Calculated properties

crystal, space group, case, method, V/N [Å3/atom], experimental value
zincblende InP, -, uniaxial strain ε = -2% along [111], LAK, 26.4, unstrained InP (F-43m): volume = 25.03 Å³/atom (diffraction)
AlB2-type YB2, "P6/mmm, no. 191", -, r2SCAN, 12.1, volume = 11.98 Å³/atom (diffraction)
CuAu-I ordered InGaAs2, -, -, PBEsol, 25.4, -
CsO, "Immm, no. 71", +2.4% (001) biaxial strain, PBEsol, 26.3, unstrained CsO (Immm): volume = 26.11 Å³/atom (diffraction)
NaAlSi, "F-43m, no. 216", -, PBEsol+D3(BJ), 19.5, NaAlSi (P4/nmm): volume = 21.03 Å³/atom (diffraction)
B2 ZrRu, -, +1.5% (001) biaxial strain, WC, 17.4, unstrained ZrRu (Pm-3m): volume = 17.16 Å³/atom (diffraction)
ZnHgS2, "P-4m2, no. 115", -, Stillinger-Weber (force field), 22.3, -
CuIr, P4/mmm, -, PW91, 13.4, -
TiNb2N3, P-6m2, -, PBE, 10.6, -
wurtzite ZnO, "P6_3mc, no. 186", +0.75% (0001) biaxial strain, LDA, 11.4, "unstrained ZnO (P63mc): volume = 11.90 Å³/atom (293 K, diffraction)"
galena (PbS), Fm-3m, -1.5% biaxial strain in the (111) plane, PET-MAD-S 1.6 (machine-learned potential), 26.4, "unstrained PbS (Fm-3m): volume = 26.06 Å³/atom (250 K, diffraction)"
WMoC, "I-4m2, no. 119", -, PBEsol, 12.1, -
GaAlSb2, "R3m, no. 160", -, PET-OMAD-S (machine-learned potential), 28.8, -
NiCuSn2, "P-3m1, no. 164", -, PBE, 18.4, -
Zr3Al, Pm-3m, at 6 GPa, r2SCAN, 19.9, Zr3Al (Pm-3m) at ambient pressure: volume = 21.18 Å³/atom (diffraction)
hcp Y, "P6_3/mmc, no. 194", under 3 GPa, MEAM (force field), 31.3, Y (P63/mmc) at ambient pressure: volume = 33.01 Å³/atom (diffraction)